{"formula": "tetragonal calcium niobium phosphide CaNbP", "sg": "#129", "xc": "PBEsol", "remark": "without LO-TO splitting", "highest-frequency Γ mode without LO–TO splitting [cm^-1]": 319}
{"formula": "tetragonal intermetallic MnCoGa", "sg": "#107", "xc": "HSE06", "remark": "doubtful; without LO-TO splitting", "highest-frequency Γ mode without LO–TO splitting [cm^-1]": 255}
{"formula": "rhombohedral Hg4 S1 Se1 Te2", "sg": "#166", "case": "under an applied pressure of 1.5 GPa", "xc": "PET-MAD-S 1.6 (machine-learned potential)", "remark": "without LO-TO splitting", "highest-frequency Γ mode without LO–TO splitting [cm^-1]": 174}
{"formula": "beta-HgS", "sg": "F-43m", "xc": "r²SCAN+D3(BJ)", "remark": "without LO-TO splitting", "highest-frequency Γ mode without LO–TO splitting [cm^-1]": 164, "experimental value": "HgS (F-43m): highest zone-centre phonon = 177 cm⁻¹ (film, optical spectra)"}
{"formula": "zinc-blende ZnSe", "sg": "F-43m", "case": "-3% uniaxial strain along [001]", "xc": "SOGGA", "remark": "without LO-TO splitting", "highest-frequency Γ mode without LO–TO splitting [cm^-1]": 215, "experimental value": "unstrained ZnSe (zinc blende, F-43m): highest zone-centre phonon = 205 cm⁻¹ (powder, 300 K, Raman scattering)"}
{"formula": "TiSi3O8", "sg": "C2/m", "xc": "r²SCAN", "remark": "without LO-TO splitting", "highest-frequency Γ mode without LO–TO splitting [cm^-1]": 912}
{"formula": "rhombohedral C2 Li1 Lu1 O6", "sg": "#148", "case": "under uniaxial strain of +2.4% in the [0001] direction, other dimensions fixed", "xc": "r²SCAN", "remark": "without LO-TO splitting", "highest-frequency Γ mode without LO–TO splitting [cm^-1]": 1442}
{"formula": "monoclinic Al2 As5 B1 Ga1 In1", "sg": "#8", "case": "+2% (001) biaxial strain", "xc": "MACE-MPA-0 (machine-learned potential)", "remark": "without LO-TO splitting", "highest-frequency Γ mode without LO–TO splitting [cm^-1]": 430}
{"formula": "orthorhombic intermetallic Ti2WAl3", "sg": "#65", "xc": "HSE06", "remark": "without LO-TO splitting", "highest-frequency Γ mode without LO–TO splitting [cm^-1]": 344}
{"formula": "monoclinic Al2 As2 Cs2 S1", "sg": "#12", "case": "under an applied pressure of 4 GPa", "xc": "PBEsol", "remark": "without LO-TO splitting", "highest-frequency Γ mode without LO–TO splitting [cm^-1]": 460}
{"formula": "tetragonal intermetallic VMnGa", "sg": "#107", "xc": "r²SCAN", "remark": "without LO-TO splitting", "highest-frequency Γ mode without LO–TO splitting [cm^-1]": 357}
{"formula": "orthorhombic Br2 F2 K1 Rb1", "sg": "#63", "case": "+1.5% (100) biaxial strain", "xc": "PBEsol", "remark": "without LO-TO splitting", "highest-frequency Γ mode without LO–TO splitting [cm^-1]": 289}